DFT results

r2SCAN+D4 run on GaCl (gallium monochloride) in Fm3̄m, No. 225 finished: theoretical density = 3.19 g cm⁻³, energy relative to the most stable decomposition products = 219 meV atom⁻¹
r2SCAN+D4 run on NbMoSi₄P₈ in Pm, No. 6 finished: net magnetization = 0.0 μ_B/atom
r2SCAN+U run on Ba2MnO3 in C2/c finished: net magnetization = 0.0 μ_B/atom
G0W0@PBEsol run on Fe₂Pd in Immm, No. 71 finished: τ_e at 2 eV (G₀W₀, PBEsol starting point) = 1.9 fs, electron inelastic mean free path at 2 eV (G0W0 on top of PBEsol) = 0.9 nm, electron inelastic mean free path at 5 eV (G0W0 on top of PBEsol) = 1.2 nm, τ_h at 2 eV (G₀W₀, PBEsol starting point) = 3.2 fs, hole IMFP at 2 eV from PBEsol-based G0W0 = 0.7 nm, IMFP of majority-spin electrons relative to minority-spin electrons at 2 eV (single-shot GW, PBEsol orbitals) = 25.1
r²SCAN run on Sc₇Ti₂TaN₁₀ in P2/m, No. 10 finished: heat of formation = -2.0 eV per atom
r²SCAN run on C15 TiFe₂ finished: maximum local moment m_max = 2.49 μ_B, volume magnetization μ_0M = 0.99 T, magnitude of the spin polarisation P at the Fermi energy = 6 % [lab value: TiFe2 (P63/mmc): ordered moment 1.4 μB (for Fe, the largest, on the 6h site, at 4 K)]
r²SCAN run on TaW₇ in Im3̄m, No. 229 finished: heat of formation = -0.1 eV per atom
r²SCAN run on HfBeGe in P6̄m2, No. 187 finished: r2SCAN electron-phonon resistivity at 300 K in the lowest-resistivity direction = 16.10 uOhm cm, r2SCAN electrical resistivity anisotropy ratio (max/min) = 1.11, Ziman resistivity ρ_e-ph at T = 77 K (r²SCAN) = 2.22 uOhm cm, phonon-limited temperature coefficient of resistivity α (r2SCAN, 300 K) = 0.403 % per K, Drude relaxation time at 300 K (r2SCAN) = 67.7 fs, Drude plasma frequency calculated with r2SCAN = 2.04 eV
HSE06+D3 run on BaSr₂H₆ in P3̄m1, No. 164 finished: heat of formation = -0.6 eV per atom
HSE run on ScGaS₃ in Cc, No. 9 finished: computed bandgap energy = 3.1 eV
GGA-PBEsol run on ScMnCo₄Al₂ in P4/mmm, No. 123, (113) facet finished: specific surface energy = 2.5 J m-2
r2SCAN+rVV10 run on In₈As₇P in F4̄3m, No. 216 finished: shear modulus of elasticity = 29 GPa, elastic modulus = 76 GPa
Eliashberg theory (on r2SCAN's linear response, with PBEsol's spin-orbit correction) run on TaWB₂ in Amm2, No. 38, spin-orbit: if heavy finished: r2SCAN superconducting coherence length in the clean limit, including any spin-orbit correction = 210 nm, r2SCAN Fermi-surface spread of the superconducting gap Δ_k, including any spin-orbit correction = 25 %, product λ⟨ω²⟩ of EPC constant and mean square phonon frequency in r2SCAN, with any SOC correction = 855 meV²
r2SCAN+rVV10 with independent particles and HSE06's gap run on PtSnSe in P2₁3, No. 198, gap: HSE06, wavelength: 589, thickness: 500 finished: spread of the absorption onset energy E_onset between polarisations = 0.00 eV, absorption coefficient at 589 nm = 49.66 per μm, theoretical maximum solar cell efficiency for a film 500 nm thick = 20.3 %, high-frequency dielectric constant ε_∞ in the independent-particle approximation = 19.97
PBEsol with the coupling to phonons run on HfTi2TaN4 in I4/mmm finished: Sommerfeld coefficient = 16.89 mJ/(mol K²)
r2SCAN+D4 run on Hg₅Bi₂ in R3̄m, No. 166 finished: charge-current spin polarization P_j (majority spin positive) = 0.00 %, rms electron velocity at the Fermi level = 10.58 10⁵ m/s, plasma frequency for light polarized along a = 6.54 eV, plasma frequency ω_p along b = 6.54 eV, c-axis plasma energy ħω_p = 6.18 eV, ħω_p (minimum over directions) = 6.18 eV
r²SCAN run on Li2SiO3 in C2/m finished: harmonic vibrational heat capacity per unit volume at 298 K calculated with r2SCAN = 3.52 MJ/(m³·K)
r²SCAN run on Lu₂Sc₂C₃ in I2₁3, No. 199, temperature: 300 finished: lattice contribution to the thermal conductivity at 300 K, maximized over direction (Boltzmann equation, r2SCAN functional) = 5.30 W m-1 K-1, average lattice thermal conductivity κ_L at 300 K without isotope scattering (Boltzmann transport equation, r2SCAN) = 5.38 W m-1 K-1, four-phonon scattering rate of heat-carrying phonons normalized to their total rate at 300 K (Boltzmann equation, r2SCAN functional) = 9.2 %, Λ at κ_cum/κ_L = 0.5 (r2SCAN phonon BTE, 300 K) = 32.1 nm, κ_lat along the a axis at 300 K from the phonon Boltzmann equation in r2SCAN = 5.30 W m-1 K-1, lattice thermal conductivity along the b axis at 300 K (BTE, r2SCAN) = 5.30 W m-1 K-1
r²SCAN run on TaMoNiBe₃ in R3m, No. 160, (0001) facet, spin-unpolarized finished: specific surface energy = 2.7 J m-2
HSE run on Sr₃Bi₄CdO₁₂ in P1, No. 1 finished: heat of formation = -1.6 eV per atom
r²SCAN run on La3TiN4F in I4/mcm finished: V/N = 15 Å³/atom
a constant relaxation time in r2SCAN+U with spin-orbit coupling run on Tl₂Ni₂O₇ in Fd3̄m, No. 227, temperature: 900, doping: 19 finished: CRTA Seebeck coefficient α at 900 K for 10¹⁹ cm⁻³ electron doping = -624 uV/K, thermopower at 900 K for 10¹⁹ cm⁻³ hole doping within the constant scattering time approximation = 576 uV/K
r²SCAN run on AlNb3O6 in P6322, (0001) surface finished: WF = 4.9 eV
r²SCAN run on K₂NaSbSeS₃ in Cmc2₁, No. 36 finished: high-frequency dielectric constant = 4.14
r²SCAN run on Zr₆ON₂ in Pnnm, No. 58, (011) facet finished: specific surface energy = 1.9 J m-2
GGA-PBEsol run on Li5Ga2Al2 in P-3m1, (01-12) surface finished: specific surface energy = 0.9 J m-2
r2SCAN+rVV10 run on SnGeTe₂ in R3m, No. 160, temperature: 300 finished: lattice contribution to the thermal conductivity at 300 K, maximized over direction (Boltzmann equation, r2SCAN functional) = 2.02 W m-1 K-1, average lattice thermal conductivity κ_L at 300 K without isotope scattering (Boltzmann transport equation, r2SCAN) = 1.83 W m-1 K-1, four-phonon scattering rate of heat-carrying phonons normalized to their total rate at 300 K (Boltzmann equation, r2SCAN functional) = 17.0 %, Λ at κ_cum/κ_L = 0.5 (r2SCAN phonon BTE, 300 K) = 7.4 nm, κ_lat along the a axis at 300 K from the phonon Boltzmann equation in r2SCAN = 2.02 W m-1 K-1, lattice thermal conductivity along the b axis at 300 K (BTE, r2SCAN) = 2.02 W m-1 K-1
a photodiode's simulation (drift-diffusion, with HSE06's gap and AMSET on r2SCAN's bands) run on Ba7SrBi4Al4O24 in P-43m, wavelength: 580, thickness: 500, diameter: 5, bias: 0, gap: HSE06, bands: semilocal finished: photodiode 3 dB bandwidth = 24.08 GHz, quantum efficiency η at λ = 580 nm = 97 %, efficiency-bandwidth product = 23.28 GHz, J_sat = 2059.4 A/cm²
Boltzmann equation in PET-MAD, on a structure that the potential relaxed and DFT didn't run on Sr₃Sc₂Ge₃O₁₂ in Ia3̄d, No. 230, temperature: 300 finished: relative coherence contribution to the lattice thermal conductivity at 300 K (BTE, machine-learned potential) = 13.56 %, fraction of the scattering of heat-carrying phonons arising from four-phonon (4ph) processes at 300 K in a Boltzmann transport calculation with a machine learning interatomic potential (MLIP) = 3.2 %, Λ at κ_cum/κ_L = 0.5 (MLP-based phonon BTE, 300 K) = 77.5 nm, 300 K lattice thermal conductivity (LTC) along a from the Peierls–Boltzmann equation using a machine-learned potential = 6.47 W m-1 K-1, BTE-calculated LTC along the b axis at 300 K using a machine-learning force field (MLFF) = 6.47 W m-1 K-1, c-axis κ_lat at 300 K from Boltzmann transport with a machine-learned force field = 6.47 W m-1 K-1
GGA-PBEsol run on YSc2O4 in Cmcm finished: heat of formation = -3.5 eV per atom
Boltzmann transport at a constant relaxation time (r2SCAN's bands fitted to HSE06's, with spin-orbit coupling) run on Tl₂Ga₄Te₉ in P4/m, No. 83, temperature: 600, bands: hse06, doping: 19 finished: thermopower at 600 K for 10¹⁹ cm⁻³ hole doping within the constant scattering time approximation = 511 uV/K, conductivity effective mass m*_c for 10¹⁹ cm⁻³ p-type doping at 600 K = 2.31 m_0, Fermi surface complexity factor at a hole concentration of 10¹⁹ cm⁻³ and 600 K = 1.2, p-type power factor maximised over carrier concentration at 600 K for a 10 fs scattering time = 17.7 μW/(cm K²), maximum p-type power factor along the best axis at 600 K (τ = 10 fs) = 19.4 μW/(cm K²), p-type PF_best/PF_worst at 600 K and the optimal doping for the best axis = 1.4
r2SCAN+U run on InVO₃ in P6₃mc, No. 186 finished: V/N = 12 Å³/atom